Calculated properties

[PBEsol] Ir2BaP2 (I4/mmm, tetragonal), (1 0 1) facet, 11.3 Å film: work function = 4.1 eV
[r²SCAN] Nb2TiTaO8 (Pmmm, orthorhombic): magnetic moment = 0.1 μB/atom
[PBE] RhRu5 (C2/m, monoclinic), (1 0 0) facet, 19.6 Å film: density of states within about 0.2 eV of the Fermi level = 1.166 states/eV per atom
[rev-vdW-DF2] GaIn3O6 (R3): calculated widest gap near the Fermi level = 1.407 eV, calculated gap between filled and empty levels = 1.407 eV
[PBEsol] CuLiS2 (Pnnm, orthorhombic), (1 0 0) facet, 5.8 Å film: calculated smallest direct gap = 1.204 eV
[r²SCAN] BaPI (Cc, monoclinic): calculated smallest direct gap = 0.621 eV
[MACE-MPA-0+D3(BJ) (machine-learned potential)] MoWSSe3 (P3m1, trigonal), neutral sulfur-on-tungsten antisite, 24-atom cell, from the pure elements: formation energy = 4.6 eV
[PBE+D3] HgPbSeTe (P63mc, hexagonal), two-dimensional crystal, 1 layer (remark: doubtful): ionization potential = 5.7 eV
[PBE+rVV10L] Au5Li2 (C2/m, monoclinic), (1 0 0) facet, 9.4 Å film (remark: doubtful: it includes the strain energy of another functional's geometry): surface energy = 0.8 J/m2
[PBEsol] SnGePAs (Cm), neutral Ge interstitial, 36-atom cell: largest shift of a host atom = 1.007 Å
[PBE] BiRuO3 (R3c), neutral Bi-on-Ru antisite, 30-atom cell: density of states within about 0.4 eV of the Fermi level = 0.474 states/eV per atom
[PBEsol] ordered Ta0.5Nb0.5P (Cm, monoclinic), neutral vacancy on the phosphorus sublattice (site 6 of 6), 36-atom cell: density of states within about 0.4 eV of the Fermi level = 0.311 states/eV per atom
[LDA] MoTiN (I-4m2, tetragonal), (1 0 0) facet, 8.5 Å film (remark: doubtful: it includes the strain energy of another functional's geometry): surface energy = 2.4 J/m2
[PBE+D3(BJ)] SnPtS3Se (Pm) (remark: doubtful): mean electronic relative permittivity = 13.73, long-wavelength refractive index (mean over directions) = 3.706
[rev-vdW-DF2] 2H-WTe2 (P63/mmc), sheet, 3 layers: electron affinity = 3.9 eV
[PBEsol] TiWAsP (Imm2), (010) surface, 6.6 Å film: mean distance to the nearest neighbour = 2.434 Å, distance between the film's outermost nuclei = 5.437 Å, shortest distance between two atoms = 2.321 Å
[PBEsol] iron(III) oxide (Fe2O3) (R-3c, rhombohedral), (0001) facet, 6.6 Å film: surface energy = 1.4 J/m2 [expt.: Fe2O3 (R-3c): mean surface energy 1.357 J/m²]
[PBE] MnNiP (Pnma), (010) surface, 3.4 Å film: mean distance to the nearest neighbour = 2.292 Å, distance between the film's outermost nuclei = 1.994 Å, shortest distance between two atoms = 2.261 Å
[mBJ] α-silicon nitride (P31c, trigonal): calculated widest gap near the Fermi level = 6.031 eV, calculated gap between filled and empty levels = 6.031 eV [expt.: optical gap 5.6 eV (powder, diffuse reflectance edge)]
[PBEsol] NiPd2Co (Pmm2, orthorhombic): lattice constant a = 2.636 Å, lattice constant b = 3.607 Å, lattice constant c = 5.326 Å, density = 10.84 g/cm³, mean distance to the nearest neighbour = 2.502 Å, shortest distance between two atoms = 2.498 Å
[r²SCAN] ordered InSb0.5As0.5 (P-4m2, tetragonal), neutral arsenic-on-indium antisite (next to 4 As), 32-atom cell, from the pure elements: formation energy = 2.0 eV
[r²SCAN] NaKSb2O6 (R3, rhombohedral) (remark: doubtful): hole mass (harmonic mean over directions) = 4.575 m_e
[PBE] LiPt2Sn (P63/mmc): formation energy = -0.5 eV/atom
[PET-OMat-S (machine-learned potential)] NiLiP (P4/nmm, tetragonal), (1 0 0) facet, 5.6 Å film: surface energy = 0.9 J/m2
[r2SCAN+SOC] infinite-layer CuCaO2, bismuth-on-copper substitution, 1 in 8 (remark: doubtful: it includes the strain energy of another functional's geometry): substitution energy = 1.5 eV
[PBE] B27 titanium monosilicide, (0 0 1) facet, 7.5 Å film: mean distance to the nearest neighbour = 2.461 Å, distance between the film's outermost nuclei = 6.624 Å, shortest distance between two atoms = 2.371 Å
[HSE03] ferroelectric orthorhombic hafnia: calculated band gap = 5.6 eV [expt.: HfO2 (phase not stated): band gap 5.8 eV]
[PBE] MoCoSi (F-43m): largest spin moment on one atom = 0.331 μB
[PBEsol] VTiC2 (P4/mmm, tetragonal), (1 1 0) facet, 8.4 Å film: surface energy = 1.6 J/m2
[PBE] ZnMgCd2Cl8, two-dimensional crystal: formation energy = -1.3 eV/atom
[PBEsol] Cu2LiF5 (Cmcm, orthorhombic), (0 0 1) facet, 14.6 Å film: density of states within about 0.2 eV of the Fermi level = 0.316 states/eV per atom, spin polarisation near the Fermi level = -94.13 %, largest spin moment on one atom = 0.730 μB
[GLLB-SC] ordered Ga0.5Al0.5N (P3m1, trigonal): calculated band gap = 4.6 eV